DFT results

1. ZrSe$_2$ (No. 137): LDA volume 22.8 Å³/atom
2. CsICl$_2$ (No. 166): RPBE (remark: doubtful: it relaxed to a cell whose proportions differ from the given one's by over 8%) volume 46.6 Å³/atom [expt.: volume 35.27 Å³/atom (diffraction)]
3. Co$_2$PtRh (No. 65): PBE volume 13.1 Å³/atom
4. Be$_2$C (No. 225), ε_[111] = -1.5%, uniaxial: r2SCAN volume 6.6 Å³/atom [expt.: unstrained Be2C (Fm-3m): volume 6.77 Å³/atom (diffraction)]